First-principles data

r2SCAN predicts that tungsten (-3% biaxial strain in the (001) plane) has a volume of 15.1 Å³/atom. In experiments on unstrained W (Im-3m), the volume is 15.85 Å³/atom (diffraction).
PBEsol predicts that orthorhombic WMoO6 (#63) (-3% biaxial strain in the (001) plane) has a volume of 13.2 Å³/atom.
PBE predicts that CuAl7 (Cmmm) has a volume of 15.8 Å³/atom.
PBE gives zircon-type BVO a volume of 14.8 Å³/atom. In experiments on it, the volume is 14.63 Å³/atom (diffraction).
RPBE predicts that tetragonal Sr2NbTiO6 (#123) has a volume of 13.1 Å³/atom.
PBE+U gives tetragonal V2BiO6 (#136) a volume of 12.0 Å³/atom.
Tersoff (force field) gives orthorhombic tridymite (silica) (#20) (-0.75% uniaxial strain along [100]) a volume of 15.6 Å³/atom. In the lab, unstrained SiO2 (C2221) shows a volume of 15.08 Å³/atom (diffraction).
r2SCAN predicts that tetragonal BaNiS2 (#129) has a volume of 21.8 Å³/atom. When it is measured, the volume is 21.82 Å³/atom (diffraction).
r2SCAN+rVV10 gives rhombohedral MgLa2BiO6 (#148) a volume of 14.0 Å³/atom.
PBE predicts that tetragonal Ga2Al3As5 (#119) has a volume of 23.6 Å³/atom.
PBEsol gives tetragonal La2ScAlO6 (#123) a volume of 11.9 Å³/atom.
rev-vdW-DF2 predicts that L12 Pd3Sn (Pm-3m) (+1% uniaxial strain along [111]) has a volume of 16.2 Å³/atom. As measured, unstrained Pd3Sn (Pm-3m) has a volume of 15.71 Å³/atom (diffraction).
PBEsol gives ZrTiTaN3 (P-3m1) (P-3m1 order with 0% unlike pairs) a volume of 10.5 Å³/atom.
CHGNet 0.3.0 (machine-learned potential) predicts that α-HFeO2 (+1.5% biaxial strain in the (001) plane) (remark: not the ground state) has a volume of 9.1 Å³/atom. Experiment gives unstrained HFeO2 (Pnma) a volume of 8.63 Å³/atom (273 K, diffraction).
PBE gives TaNbV2N4 (Pmm2) a volume of 9.9 Å³/atom.
PET-OMat-S+D3(BJ) (machine-learned potential) predicts that indium arsenide has a volume of 28.6 Å³/atom. As measured, it has a volume of 27.79 Å³/atom (diffraction).
PBE gives hexagonal lanthanum chloride (#176) (-0.8% biaxial strain in the (0001) plane) a volume of 27.0 Å³/atom.
PET-OMat-S (machine-learned potential) predicts that VNbAs2Cl2 (P2/m) (+2% biaxial strain in the (010) plane) has a volume of 21.7 Å³/atom.
r2SCAN gives tetragonal Pb3Hf2TiO9 (#123) a volume of 13.4 Å³/atom.
LDA gives cubic potassium antimonide a volume of 34.6 Å³/atom. In experiments on it, the volume is 38.29 Å³/atom (diffraction).
MACE-MPA-0 (machine-learned potential) predicts that orthorhombic PtPdSi2 (#26) (+0.75% uniaxial strain along [010]) has a volume of 15.0 Å³/atom.
PBE predicts that monoclinic TaSbSe5 (#6) has a volume of 38.7 Å³/atom.
r2SCAN gives monoclinic SnC3O8 (#5) a volume of 9.3 Å³/atom.
r2SCAN predicts that orthorhombic YNbCoAu (#38) (at 6 GPa) has a volume of 17.9 Å³/atom.